Calculated properties

ordered Si0.5Sn0.5 in P63mc, #186, 2 GPa / r2SCAN / D_calc 4.618 g/cm3 / avg. NN distance rNN 2.575 Å / minimum nearest-neighbour distance for Sn 2.575 Å
Ga3Al3N4As2 in Pmm2, #25 / PBEsol / theoretical band gap Eg 0.00 eV
face-centered cubic Pt / PBE / average volume per atom 15.7 Å3/atom [experiment: volume 15.09 Å³/atom (diffraction)]
YIn5N6 in C2/m, #12 / PBE / D_calc 7.747 g/cm3 / avg. NN distance rNN 2.331 Å / length of lattice vector a 14.55 Å / cell length b 3.379 Å / c-axis length 6.690 Å / conventional unit cell angle β 103.3 degrees
Hf2Nb2TaC5 in R3m, #160 / SevenNet-l3i5 (machine-learned potential) / bulk modulus B 278 GPa
In2GaSb3 in P3m1, #156 / r2SCAN / DOS within ~0.2 eV of EF 0.023 states/eV per atom / isotropic shear modulus μ (Hill approximation) 25.05 GPa / VRH-averaged elastic modulus E 63.59 GPa / c11 82.53 GPa / c12 28.70 GPa / c13 24.84 GPa
Hf2SeSF4 in P4/mmm, #123 / CHGNet 0.3.0 (machine-learned potential) / average volume per atom 22.1 Å3/atom
Si2CGe in P3m1, #156 / PBEsol / average volume per atom 15.0 Å3/atom
diamond-cubic Ge in Fd-3m / r2SCAN / νH 0.188 / HV (empirical estimate) 8.564 GPa / polycrystalline longitudinal elastic wave velocity vl 5.290 km/s / speed of sound (shear waves, polycrystal) 3.278 km/s / Debye temperature ΘD from the average sound velocity 379.2 K [experiment: Poisson's ratio 0.26 (296 K), microindentation hardness 800 kgf/mm² (single crystal), longitudinal speed of sound 5.41 km/s, transverse speed of sound 3.2 km/s (cubic), Debye temperature 360 K (approximate value)]
SnPtS2Se2, freestanding sheet / rSCAN / ionisation energy 6.36 eV
FeS, sheet / r2SCAN / DOS within ~0.2 eV of EF 0.451 states/eV per atom
Ge3Si5 in Cm / PBEsol / theoretical band gap Eg 0.17 eV